DFT results

* tetragonal Mo2B (space group I4/mcm), +1% biaxial strain in the (001) plane: GGA-PBEsol cell volume per atom 12.1 Å3/atom [measured: unstrained Mo2B (I4/mcm): volume = 12.15 Å³/atom (diffraction)]
* Cu4P3Se4 (space group P-1, #2): HSE06 computed minimum direct band gap 1.937 eV
* Cr2O8PbSr (space group I-4m2, #119), with the lattice vectors of SrCaCr2O8: HSE06 computed minimum direct band gap 3.588 eV, C11 150.4 GPa, C12 29.91 GPa, C13 57.51 GPa, C33 226.6 GPa, C44 21.37 GPa
* AsAu2Cs4P (space group Amm2, #38): r²SCAN B0 19 GPa
* BaMg2O7Si2 (space group C2/c, #15): r²SCAN shortest Mg–X distance (X in the first shell) 1.952 angstrom, first-shell Mg bond distance (max.) 2.201 angstrom
* HfSe6TiZr (space group P312, #149), (0001) in-plane biaxial strain of +1%: rev-vdW-DF2 cell volume per atom 24.2 Å3/atom
* Co2Nb3PdSi3 (space group P3m1, #156): GGA-PBEsol density of states within about 0.2 eV of the Fermi energy 0.562 states/eV per atom
* Pb2ErNbO6 (space group Fm-3m): GGA-PBEsol cell volume per atom 14.3 Å3/atom